Simulation summary

Q: What does r2SCAN give for monoclinic FeLa2MgO6 (C2/m) (pressurized to 6 GPa)?
A: The a is 9.318 Å, the length of lattice vector b is 5.373 Å, the unit-cell edge length c is 5.450 Å, the density is 6.780 g/cm^3, the ⟨dNN⟩ is 1.986 Å and the volume change is -3.170 %.

Q: What does r2SCAN+D3(BJ) give for 1T-Te2Zr (P-3m1) (under uniaxial strain of -0.8% in the [1-100] direction)?
A: The a is 3.961 Å, the unit-cell edge length c is 6.718 Å, the density is 6.273 g/cm^3, the ⟨dNN⟩ is 2.896 Å, the shortest Zr–neighbor distance in the first coordination shell is 2.896 Å and the largest Zr–ligand distance in the first coordination shell is 2.902 Å.
Measurements on unstrained Te2Zr (CdI2 type, P-3m1) find a = 3.95 Å. Measurements on unstrained Te2Zr (P-3m1) find a density of 6.38 g/cm³.

Task: estimate the r2SCAN result for TiB (Pnma).
Answer: a 6.104 Å, length of lattice vector b 3.047 Å, unit-cell edge length c 4.556 Å, density 4.599 g/cm^3 and ⟨dNN⟩ 2.080 Å
Experimentally, it has a = 6.12, b = 3.06, c = 4.56 Å (diffraction, on the paper's own axes) and a density of 4.5 g/cm³.

Task: estimate the r2SCAN+D3(BJ) result for rhombohedral Bi2GaS6Sb (R3m) (pressurized to 6 GPa).
Answer: a 3.774 Å, unit-cell edge length c 51.56 Å, density 6.282 g/cm^3, ⟨dNN⟩ 2.618 Å, shortest Ga–neighbor distance in the first coordination shell 2.400 Å and largest Ga–ligand distance in the first coordination shell 2.664 Å

Q: What does r2SCAN+D3(BJ) give for alpha-tetrathiafulvalene (C6H4S4) (P21/c)?
A: The a is 7.255 Å, the length of lattice vector b is 3.893 Å, the unit-cell edge length c is 13.68 Å, the density is 1.788 g/cm^3, the ⟨dNN⟩ is 1.307 Å and the β (conventional cell) is 100.7 deg.
As measured, C6H4S4 (P21/c) has a = 7.352, b = 4.018, c = 13.901 Å (single crystal, 290 K, single-crystal X-ray diffraction, on the paper's own axes).

Q: What does r2SCAN give for TlInSe (C2/m)?
A: The a is 13.19 Å, the length of lattice vector b is 4.244 Å, the unit-cell edge length c is 7.815 Å, the density is 7.235 g/cm^3, the ⟨dNN⟩ is 2.890 Å and the β (conventional cell) is 123.3 deg.

Q: What does r2SCAN give for tetragonal Ag2BaSe4Sn (I-42m)?
A: The a is 7.292 Å, the unit-cell edge length c is 8.529 Å, the density is 5.769 g/cm^3 and the ⟨dNN⟩ is 2.689 Å.
Measurements on Ag2BaSe4Sn (orthorhombic, I222) find a density of 5.941 g/cm³ (X-ray density).

Task: estimate the PBEsol result for trigonal IrRu3 (P3m1).
Answer: a 2.700 Å, unit-cell edge length c 25.66 Å, density 15.23 g/cm^3, ⟨dNN⟩ 2.631 Å, shortest Ru–neighbor distance in the first coordination shell 2.599 Å and largest Ru–ligand distance in the first coordination shell 2.700 Å

Q: What does r2SCAN give for orthorhombic AgS2Te (Pmn2_1) (pressurized to 3 GPa)?
A: The a is 3.514 Å, the length of lattice vector b is 7.410 Å, the unit-cell edge length c is 7.010 Å, the density is 5.452 g/cm^3, the ⟨dNN⟩ is 2.361 Å and the shortest Te–neighbor distance in the first coordination shell is 2.317 Å.

Task: estimate the r2SCAN result for rhombohedral F6MgTc (R-3) (pressurized to 10 GPa).
Answer: a 4.637 Å, unit-cell edge length c 13.60 Å, density 4.649 g/cm^3, ⟨dNN⟩ 1.921 Å, shortest Tc–neighbor distance in the first coordination shell 1.920 Å and largest Tc–ligand distance in the first coordination shell 1.920 Å

Task: estimate the r2SCAN result for trigonal Hg2SSe2Zn (P3m1) (pressurized to 1.5 GPa).
Answer: a 3.861 Å, unit-cell edge length c 9.671 Å, density 8.731 g/cm^3, ⟨dNN⟩ 2.709 Å, shortest Hg–neighbor distance in the first coordination shell 2.800 Å and largest Hg–ligand distance in the first coordination shell 2.838 Å

Q: What does r2SCAN give for Pb3SnSe2Te2 (P4/mmm) (+1.5% uniaxial strain along [110])?
A: The a is 4.494 Å, the unit-cell edge length c is 12.70 Å, the density is 7.468 g/cm^3, the ⟨dNN⟩ is 3.140 Å, the shortest Te–neighbor distance in the first coordination shell is 3.152 Å and the largest Te–ligand distance in the first coordination shell is 3.203 Å.

Task: estimate the PBEsol result for tetragonal CoCuO4 (I4_1md).
Answer: a 6.074 Å, unit-cell edge length c 5.839 Å, density 5.749 g/cm^3, ⟨dNN⟩ 1.837 Å, shortest Cu–neighbor distance in the first coordination shell 1.873 Å and largest Cu–ligand distance in the first coordination shell 1.947 Å

Task: estimate the PBEsol result for cubic F6MoSr (Fm-3m).
Answer: a 8.695 Å, density 3.006 g/cm^3 and ⟨dNN⟩ 2.008 Å

Task: estimate the r2SCAN result for monoclinic As3GaIn3Sb (Cm).
Answer: a 14.39 Å, length of lattice vector b 4.321 Å, unit-cell edge length c 7.486 Å, density 5.510 g/cm^3, ⟨dNN⟩ 2.588 Å and β (conventional cell) 100.0 deg

Q: What does HSE06+D3 give for C26H12F2N2O4 (P21/c) (at 2 GPa) (remark: doubtful: two programs disagree under rVV10)?
A: The a is 15.17 Å and the volume change is -11.30 %.
Experiment gives C26H12F2N2O4 (P21/c) a = 16.538, b = 8.393, c = 7.205 Å (single crystal, 295 K, single-crystal X-ray diffraction, on the paper's own axes).

Q: What does r2SCAN give for monoclinic Cu2Se2SnTe2Zn (C2)?
A: The a is 13.20 Å, the length of lattice vector b is 5.912 Å, the unit-cell edge length c is 5.900 Å, the density is 5.830 g/cm^3, the ⟨dNN⟩ is 2.488 Å and the β (conventional cell) is 116.3 deg.

Q: What does r2SCAN give for orthorhombic ordered Sn0.5Ge0.5O2 (Cmmm) (biaxial ε∥ = -2.4%, (100) plane)?
A: The a is 6.509 Å, the length of lattice vector b is 6.394 Å, the unit-cell edge length c is 2.977 Å, the density is 6.844 g/cm^3, the ⟨dNN⟩ is 1.912 Å and the shortest Ge–neighbor distance in the first coordination shell is 1.885 Å.

Q: What does r2SCAN give for orthorhombic As4B2In3Sb (Imm2) (under uniaxial strain of -1.2% in the [100] direction)?
A: The a is 3.843 Å, the length of lattice vector b is 3.990 Å, the unit-cell edge length c is 29.96 Å, the density is 5.694 g/cm^3, the ⟨dNN⟩ is 2.381 Å and the shortest In–neighbor distance in the first coordination shell is 2.569 Å.

Task: estimate the PBEsol result for tetragonal AgAu2InSb2 (P-4m2).
Answer: a 4.608 Å, unit-cell edge length c 6.564 Å, density 10.25 g/cm^3 and ⟨dNN⟩ 2.828 Å

Q: What does r2SCAN+rVV10 give for monoclinic PtSe3TeZr (Pm) (under uniaxial strain of -0.75% in the [001] direction)?
A: The a is 6.179 Å, the length of lattice vector b is 3.799 Å, the unit-cell edge length c is 6.224 Å, the density is 7.399 g/cm^3, the ⟨dNN⟩ is 2.586 Å and the shortest Pt–neighbor distance in the first coordination shell is 2.532 Å.

Task: estimate the r2SCAN result for CdSnAs2 (Ama2) (+1.5% biaxial strain in the (001) plane).
Answer: a 8.818 Å, length of lattice vector b 8.797 Å, unit-cell edge length c 11.91 Å, density 5.480 g/cm^3, ⟨dNN⟩ 2.615 Å and shortest Sn–neighbor distance in the first coordination shell 2.551 Å
In experiments on unstrained CdSnAs2 (chalcopyrite, I-42d), the density is 5.72 g/cm³.

Q: What does PBEsol give for tetragonal Cu2EuSi2 (I4/mmm) (pressurized to 8 GPa)?
A: The a is 3.928 Å, the unit-cell edge length c is 9.676 Å, the density is 7.455 g/cm^3, the ⟨dNN⟩ is 2.462 Å, the shortest Cu–neighbor distance in the first coordination shell is 2.334 Å and the largest Cu–ligand distance in the first coordination shell is 2.334 Å.
In the lab, Cu2EuSi2 (ThCr2Si2 type, I4/mmm) at ambient pressure shows a = 4.055, c = 9.918 Å (powder, 300 K, X-ray diffraction).

Q: What does PBEsol give for C14 ZrMn2 (P63/mmc) (no spin)?
A: The a is 4.855 Å, the unit-cell edge length c is 8.071 Å, the density is 8.108 g/cm^3 and the ⟨dNN⟩ is 2.552 Å.
Experiment gives ZrMn2 (MgZn2 type (C14), P63/mmc) a = 5.039, c = 8.279 Å.

Task: estimate the PBEsol result for La2Nb2SiO9 (C2/m).
Answer: a 16.99 Å, length of lattice vector b 5.726 Å, unit-cell edge length c 7.916 Å, density 5.900 g/cm^3, ⟨dNN⟩ 1.893 Å and β (conventional cell) 111.6 deg

Q: What does r2SCAN give for orthorhombic CoGe3Pd2Ti3 (Amm2) (biaxial ε∥ = +0.5%, (001) plane)?
A: The a is 3.748 Å, the length of lattice vector b is 11.42 Å, the unit-cell edge length c is 6.290 Å, the density is 7.814 g/cm^3, the ⟨dNN⟩ is 2.479 Å and the shortest Ti–neighbor distance in the first coordination shell is 2.642 Å.

Q: What does r2SCAN give for Ba3Au2Zn2P4 (P-3m1) (at 6 GPa)?
A: The a is 4.216 Å, the unit-cell edge length c is 16.07 Å, the density is 7.115 g/cm^3, the ⟨dNN⟩ is 2.641 Å, the shortest Ba–neighbor distance in the first coordination shell is 3.145 Å and the largest Ba–ligand distance in the first coordination shell is 3.573 Å.

Task: estimate the r2SCAN result for cubic CrSi (P2_13).
Answer: a 4.558 Å, density 5.619 g/cm^3 and ⟨dNN⟩ 2.283 Å
Experimentally, it has a = 4.62 Å (B20 (FeSi type)) and a density of 5.43 g/cm³ (pycnometry).

Task: estimate the r2SCAN result for ZrPd8 (I4/mmm) (at 4 GPa).
Answer: a 8.327 Å, unit-cell edge length c 3.933 Å, density 11.48 g/cm^3, ⟨dNN⟩ 2.772 Å, shortest Pd–neighbor distance in the first coordination shell 2.770 Å and largest Pd–ligand distance in the first coordination shell 2.787 Å

Q: What does r2SCAN give for Ta3Sn (Pm-3n) (at 6 GPa)?
A: The a is 5.247 Å, the density is 15.21 g/cm^3, the ⟨dNN⟩ is 2.701 Å, the shortest Ta–neighbor distance in the first coordination shell is 2.623 Å, the largest Ta–ligand distance in the first coordination shell is 3.213 Å and the volume change is -2.912 %.
When Ta3Sn (Pm-3n) at ambient pressure is measured, a = 5.276 Å (diffraction).

Q: What does r2SCAN+D3(BJ) give for trigonal Hf2NbSe2Te4 (P3m1) (biaxial ε∥ = +3%, (0001) plane)?
A: The a is 3.900 Å, the unit-cell edge length c is 19.53 Å, the density is 7.217 g/cm^3, the ⟨dNN⟩ is 2.800 Å, the shortest Hf–neighbor distance in the first coordination shell is 2.698 Å and the largest Hf–ligand distance in the first coordination shell is 2.865 Å.

Task: estimate the HSE06 result for wurtzite-derived N3PZn2 (under uniaxial strain of -2.4% in the [100] direction).
Answer: a 9.137 Å, length of lattice vector b 5.506 Å, unit-cell edge length c 4.942 Å, density 5.444 g/cm^3, ⟨dNN⟩ 1.745 Å and shortest P–neighbor distance in the first coordination shell 1.601 Å
When N3PZn2 (Cmc21) is measured, a = 9.378, b = 5.477, c = 4.924 Å (powder X-ray diffraction, on the paper's own axes).